DFT results

crystal, symmetry, case, theory, remark, result, experiment
CdMg3O6Zn2, P3m1, "N_O (site 4 of 6), site fraction 1/18", SevenNet-l3i5 (machine-learned potential), -, energy of substitution 3.98 eV, -
Al5GaSb6, Cm, "(010) surface plane, 19.8 Å thick", r2SCAN meta-GGA, doubtful: it includes the strain energy of another functional's geometry, surface energy σ 0.67 J/m2, -
ordered MoSe1.5Te0.5, P3m1, -, r2SCAN meta-GGA, -, calculated largest energy gap near the Fermi level 0.683 eV; calculated HOMO-LUMO gap 0.683 eV, "MoSe1.5Te0.5 (alloy, P63/mmc): optical gap 1.42 eV (1 layer, photoluminescence peak)"
ordered AlAs0.5Sb0.5, R3m, "(11-20) surface plane, 6.3 Å thick", LAK, -, calculated Eg (direct) 0.435 eV, -